| Compound | Space group | System | measured | Functional | Result |
|---|---|---|---|---|---|
| strontium iridium oxide Sr6IrO | P-31m, No. 162 | - | - | r2SCAN | bulk modulus K 18 GPa |
| CaZnSi | P-6m2 | - | - | MACE-MPA-0 (machine-learned potential) | bulk modulus K 54 GPa |
| BeCdPb2As4 | I-4 | - | - | PBEsol | density of states within about 0.2 eV of the Fermi energy 0.090 states/eV per atom |
| ZnCdSSe | P6_3mc, No. 186 | - | Cd0.5Zn0.5S0.5Se0.5 (wurtzite, P63mc): band gap 2.43 eV (film, 300 K, optical transmission) | HSE06 | calculated band gap 2.24 eV |
| intermetallic Sr2Ni3 | P-3m1, No. 164 | - | - | r2SCAN | single-crystal elastic constant C33 56.11 GPa; single-crystal elastic constant C44 4.91 GPa; Hill-averaged Poisson ratio 0.305 |
| intermetallic PuAl3 | Pm-3m, No. 221 | +4.5% biaxial strain parallel to (001) | unstrained PuAl3 (cubic, Pm-3m): density 6.862 g/cm³ (form stable above 1483 K, X-ray density) | PBEsol | volumetric mass density 6.834 g/cm3; average nearest-neighbor distance 3.001 Å; min. Al–1NN distance 3.001 Å; maximum first-shell Al–neighbour separation r_max 3.109 Å; out-of-plane strain ε⊥ for the (001) orientation -2.917 % |
| calcium manganese nitride Ca2MnN3 | P-1, No. 2 | - | - | WC | net magnetization 0.00 μ_B/atom |
| chalcopyrite zinc germanium arsenide | I-42d, No. 122 | pressurized to 1 GPa | ZnGeAs2 (I-42d) at ambient pressure: band gap 1.15 eV | PBEsol | calculated band gap 0.23 eV |